Calculated properties

GAM run on rhombohedral PtNi [R-3m, rhombohedral], +1% biaxial strain in the (11-20) plane finished: volume = 14.0 A^3/atom
r²SCAN+rVV10 run on tetragonal Y2PtNi [P4/mmm, tetragonal] finished: density of states within about 0.2 eV of the Fermi energy = 0.601 states/eV per atom, direction-averaged ωp = 6.351 eV, intraband plasma energy for polarisation parallel to the basal plane = 6.403 eV, intraband plasma frequency ωp (E ∥ c) = 6.247 eV, orientationally averaged ρλ figure of merit = 8.944 10⁻¹⁶ Ω m², ρ0λ within the basal plane = 8.743 10⁻¹⁶ Ω m²
GGA-PBEsol run on PtNi2Pb [I-4m2] finished: computed VBM–CBM gap = 0.00 eV
M08-HX run on TiSnO4 [I-4m2] finished: computed VBM–CBM gap = 7.43 eV
GGA-PBEsol run on ZnZrRuRh [F-43m] finished: softest optical mode frequency at q = 0 (negative if unstable) = 168.3 cm^-1, λe-ph = 0.361, electronic mean free path at room temperature = 6.377 nm
HSE06 hybrid DFT run on LaGaAl [C2/m] finished: computed VBM–CBM gap = 0.00 eV
HSE06 hybrid DFT run on orthorhombic InGa3N4 [Amm2, orthorhombic], +2% biaxial strain in the (001) plane finished: computed VBM–CBM gap = 1.92 eV; vs expt.: InGa3N4 (alloy, P63mc): band gap 2.55 eV (film, 105 nm, 295 K, optical transmission)
GGA-PBEsol run on triclinic Zn3CdIn2P2N8 [P1, triclinic] finished: incompressibility = 169 GPa
GGA-PBEsol run on trigonal CoNiSn2 [P-3m1, trigonal] (remark: without LO-TO splitting) finished: highest Γ-point phonon frequency = 243 cm^-1
mBEEF run on trigonal Co2NiSi6 [P-3m1, trigonal] finished: ΔHf = -0.38 eV per atom
DFT-LDA run on orthorhombic LiMgN finished: volume = 10.1 A^3/atom
GGA-PBEsol run on tetragonal ScAgOSe [P4/nmm, tetragonal] (remark: doubtful) finished: orientationally averaged effective hole mass (harmonic average) = 0.538 m₀
HSE06 hybrid DFT run on Ge4S7Te [R3m] finished: GH = 29.31 GPa, Young's modulus (Voigt–Reuss–Hill average) = 74.68 GPa, single-crystal elastic constant C11 = 96.67 GPa, single-crystal elastic constant C12 = 33.73 GPa, single-crystal elastic constant C13 = 28.44 GPa, single-crystal elastic constant C33 = 123.3 GPa
DSH run on monoclinic LiK2Rb2F5 [C2/m, monoclinic] finished: computed VBM–CBM gap = 11.87 eV
HSEsol run on cubic CsK2As [Fm-3m, cubic] finished: computed VBM–CBM gap = 1.45 eV
GFN1-xTB (tight binding) run on hexagonal SiSn [P6_3mc, hexagonal], +2% biaxial strain in the (0001) plane finished: strain energy per atom = 7.229 meV atom⁻¹, avg. in-plane stress (+ = tension) = 2.175 GPa